As measured, WP (Pnma) has a band gap of 0 eV (a metal, no gap). PBEsol predicts that cubic WP (space group F-43m) has a theoretical E_gap of 0.0 eV.
LDA predicts that orthorhombic CoPt2Ni (space group Cmmm) (-1% biaxial strain in the (010) plane) has a theoretical E_gap of 0.0 eV.
In experiments on unstrained SiC (3C, F-43m), the band gap is 2.2 eV (bulk). GW (G0W0@LDA) predicts that 3C-SiC (space group F-43m) (-1% uniaxial strain along [001]) has a theoretical E_gap of 2.1 eV.
HSE06@PBE gives rhombohedral ZrSnPtSe6 (space group R3) (-0.8% biaxial strain in the (0001) plane) a theoretical E_gap of 1.3 eV.
PBE+D3(BJ) gives orthorhombic NaAuClI (space group Pmm2) (on the lattice of AgAuClI) a theoretical E_gap of 0.9 eV.
PBEsol gives trigonal HfSiC2 (space group P3m1) (+1.5% shear strain between [1-100] and [0001]) a theoretical E_gap of 1.0 eV.
HSE06@PBE predicts that tetragonal SrZrO3 (space group P4/mbm) has a theoretical E_gap of 5.1 eV.
HSE06@PBE gives anti-Ruddlesden-Popper Sr4Sb2O (space group I4/mmm) a theoretical E_gap of 1.7 eV.